Simulation summary

formula & space group & system & method & remark & result & experiment \\
\hline
LiGaS$_{2}$ & P2$_{1}$ & +2.4% axial strain in the [100] direction & HSE06@PBE & - & calculated smallest direct gap 3.413 eV & unstrained LiGaS2 (Pna21): band gap = 4.15 eV \\
BeCl$_{2}$ & P3$_{1}$21 & - & SevenNet-l3i5 (machine-learned potential) & - & energy of formation -1.41 eV per atom & BeCl2 (phase not stated): formation enthalpy = -468.6 kJ/mol (298 K) \\
TiSiC$_{2}$ & P3m1 & (0001)-plane biaxial strain: +3%, cell clamped out of plane & DFT-PBEsol & doubtful & hole mass (harmonic mean over directions) 0.667 m_e & - \\
β-Si$_{3}$N$_{4}$ & - & starting from the P63 structure & DFT (LDA) & - & energy relative to the P63/m structure 0.00 meV/atom & - \\
ordered Mg$_{0.25}$Cd$_{0.25}$Zn$_{0.5}$S & P3m1 & +3% strain along [0001], no Poisson relaxation & PBE0@PBE & - & calculated smallest direct gap 3.307 eV & - \\
ordered MoS$_{0.25}$Se$_{1.75}$ & Pm & (001) in-plane biaxial strain of +0.75% & rev-vdW-DF2 & - & calculated band gap 0.75 eV & - \\
Fe4N & Pm-3m & +0.5% uniaxial strain along [001] & DFT-PBEsol & doubtful & volume 10.2 Å³ per atom & unstrained Fe4N (P-43m): volume = 10.89 Å³/atom (diffraction) \\
LiMgAs & P4/nmm & - & PET-OMat-S (machine-learned potential) & - & shear modulus (Hill average) 39.18 GPa; Young's modulus (Hill average) 93.98 GPa; elastic constant C11 119.1 GPa; elastic constant C12 15.71 GPa; elastic constant C13 26.13 GPa; elastic constant C33 95.45 GPa & - \\
Cr$_{2}$Sb$_{2}$Fe$_{2}$O$_{9}$ & P2$_{1}$/c & - & DFT-r2SCAN & - & largest spin moment on one atom 3.970 μB & - \\
PbBi2TiO6 & R3 & - & MACE-MPA-0+D3(BJ) (machine-learned potential) & - & volume 15.1 Å³ per atom & - \\
ordered Sn$_{0.25}$Si$_{0.75}$ & P3m1 & P = 1.5 GPa & GFN1-xTB (tight binding) & - & volume 23.7 Å³ per atom & - \\
Au$_{3}$Fe & C2/m & - & EAM (force field) & without LO-TO splitting & top optical phonon 185 cm⁻¹ & - \\
ordered Cd$_{0.25}$Zn$_{0.75}$S$_{0.5}$Se$_{0.5}$ & Cmm2 & - & PBEsol+D3 & - & volume 21.9 Å³ per atom & - \\
GeSi3C3Sn & Cm & - & PBE+D3(BJ) & - & density of states within about 0.2 eV of the Fermi level 0.100 states/eV per atom & - \\
AgBr & F-43m & - & DFT-r2SCAN & - & volume 30.5 Å³ per atom & AgBr (Fm-3m): volume = 24.04 Å³/atom (diffraction) \\
GeSi3 & P3m1 & at 2 GPa & DFT-PBEsol & - & change in volume -2.143 % & - \\